Simulation summary

[DFT-PBEsol] V3Ta2MoC6 (P4mm, No. 99): lowest zone-center optical phonon frequency (negative if imaginary) = 81.65 cm-1
[MACE-MPA-0 (machine-learned potential)] Ca2SnSe3 (P-3m1): formation energy = -1.48 eV/atom
[WC] SbRhF6 (R-3, No. 148): computed band-gap energy = 1.20 eV
[DFT-r2SCAN] TaWRu4Rh2 (C2/m, No. 12): electron-phonon resistivity at 300 K = 14.7 μΩ cm
[DFT-r2SCAN] β1-Ni3Si, +1% [110] uniaxial strain: density = 8.117 g/cm³, average nearest-neighbor distance = 2.448 Å, distance from nickel to the closest atom in its first coordination shell = 2.448 Å, maximum distance from Ni to its first-shell neighbors = 2.474 Å, average lateral strain = -0.279 % [measured: unstrained Ni3Si (Cu3Au type, Pm-3m): density = 7.905 g/cm³]
[DFT-PBEsol] NaAgSe (Cmme): formation energy = -0.51 eV/atom
[SCAN+rVV10] Cd3HgMn2Te6 (P3m1) (remark: not the ground state): net spin moment = 0.83 μB per atom
[r²SCAN+rVV10] Cd4SnTe5 (R-3m, No. 166): average volume per atom = 28.3 Å^3/atom
[DFT-PBEsol] ordered AlP0.25As0.75 (Pmm2, No. 25): lowest zone-center optical phonon frequency (negative if imaginary) = 84.38 cm-1
[HISS] VMoF6 (R-3), +2.25% uniaxial strain along [11-20] (remark: without LO-TO splitting): ω_max(Γ) = 661 cm-1
[PET-OMat-S (machine-learned potential)] WPt2Ni (I-4m2, No. 119) (remark: without LO-TO splitting): ω_max(Γ) = 191 cm-1
[DFT-PBEsol] Rb5NaSOTe (P4mm, No. 99): formation energy = -0.97 eV/atom
[DFT (LDA)] Cu2Co (P-3m1, No. 164): DOS within ~0.2 eV of EF = 1.079 states/eV per atom, DOS spin polarization near EF = -68.84 %, maximum local spin moment = 1.212 μB
[rev-vdW-DF2] NaAgPtF6 (P312): computed Eg (direct) = 1.768 eV
[HSE12+SOC] Sr3MgN (Pm-3m, No. 221): DOS within ~0.2 eV of EF = 0.563 states/eV per atom
[DFT-PBEsol] ordered Sr0.5Ca0.5Br (R-3m, No. 166), +3% [1-100] uniaxial strain, lateral dimensions fixed: lowest zone-center optical phonon frequency (negative if imaginary) = 33.78 cm-1
[DFT (LDA)] Sb3Se2 (R-3m, No. 166): average volume per atom = 26.3 Å^3/atom
[r²SCAN+D3(BJ)+SOC] ZnYSn2 (I4/mmm, No. 139): DOS within ~0.2 eV of EF = 0.357 states/eV per atom, ⟨vF⟩ = 8.823 10⁵ m/s
[DFT-HSE06] Cu6SnWSe4S4 (Imm2, No. 44), +2.4% (010) biaxial strain, out-of-plane dimension fixed: computed band-gap energy = 1.32 eV
[DFT-PBEsol] Ge6SiO8 (F-43m): bulk modulus B0 = 41 GPa
[r²SCAN+rVV10] TeS2 (C2, No. 5), at 3 GPa: a-axis length = 7.234 Å, b = 3.941 Å, unit cell dimension c = 4.963 Å, density = 4.500 g/cm³, average nearest-neighbor distance = 2.217 Å, distance from sulfur to the closest atom in its first coordination shell = 2.075 Å
[WC] TiPdAu (I4mm, No. 107): DOS within ~0.2 eV of EF = 0.520 states/eV per atom, ⟨vF⟩ = 3.628 10⁵ m/s
[PET-OMat-S (machine-learned potential)] Ni3Sn4 (C2/m), at 15 GPa: average volume per atom = 16.2 Å^3/atom [measured: Ni3Sn4 (C2/m) at ambient pressure: volume = 17.86 Å³/atom (diffraction)]
[DFT-PBEsol] Ti2NbAlC2 (P3m1, No. 156): formation energy = -0.80 eV/atom
[PET-OMat-S (machine-learned potential)] TiTaSi2 (Pmc21, No. 26) (remark: without LO-TO splitting): ω_max(Γ) = 447 cm-1
[DFT (LDA)] ordered Ba0.5Sr0.5CaOTe (P3m1, No. 156): average volume per atom = 27.7 Å^3/atom
[DFT-PBEsol] HfPdNi2Ge2 (P4mm), +1% biaxial strain in the (001) plane: computed band-gap energy = 0.00 eV
[DFT-HSE06] ordered CuAlS0.5Se1.5 (C2, No. 5): computed Eg (direct) = 2.459 eV
[DFT-PBEsol] LuNi4Sn (Cmmm) (remark: without LO-TO splitting): ω_max(Γ) = 336 cm-1
[DFT-PBEsol] MnNi7 (Fm-3m, No. 225), -2.25% equibiaxial strain in (001): average volume per atom = 10.4 Å^3/atom
[DFT-PBEsol] ordered Mg0.5Zn0.5Se (Pmc21, No. 26): average volume per atom = 24.2 Å^3/atom
[DFT-PBEsol] Al4AsBi3 (Pmm2, No. 25): bulk modulus B0 = 48 GPa